* PbSi3C4 (Amm2): PET-MAD-S 1.6 (machine-learned potential) lowest optical phonon frequency at Γ (imaginary shown as negative) 122.5 cm⁻¹
* α-Hf: PBEsol lattice parameter along the a axis 3.157 angstrom, unit cell dimension c 4.989 angstrom, theoretical density 13.77 g/cm^3, nearest-neighbor distance averaged over all atoms 3.089 angstrom, smallest first-neighbour distance of hafnium 3.089 angstrom, first-shell Hf bond distance (max.) 3.157 angstrom [experiment: a = 3.195, c = 5.051 Å (α, hP2, 298 K), density 13.1 g/cm³ (hex)]
* Sr2ZnN2 (I4/mmm), +2% biaxial strain in the (100) plane: PET-OMAD-S+D3(BJ) (machine-learned potential) volume per atom 18 Å3/atom [experiment: unstrained Sr2ZnN2 (I4/mmm): volume 19.24 Å³/atom (diffraction)]
* wurtzite InAs (P63mc), -4.5% biaxial strain in the (0001) plane: r2SCAN+D4 volume per atom 26 Å3/atom [experiment: unstrained InAs (F-43m): volume 27.79 Å³/atom (diffraction)]
* Nb4CN3 (P3m1): PET-MAD-S 1.6 (machine-learned potential) ΔHf -1.0 eV atom⁻¹
* C54 TiSi2 (Fddd), +2.4% biaxial strain in the (001) plane: PBE first-shell Ti bond distance (max.) 2.843 angstrom, out-of-plane strain ε⊥ for the (001) orientation -0.748 %
* In2PAs (F-43m): GFN1-xTB (tight binding) longitudinal acoustic velocity (polycrystalline average) 4.079 km s⁻¹, polycrystalline transverse sound velocity 1.929 km s⁻¹, Debye temperature ΘD from the average sound velocity 214.8 K
* HfVSe4 (P2/m), -0.75% biaxial strain in the (100) plane: PBE+D3(BJ) volume per atom 21 Å3/atom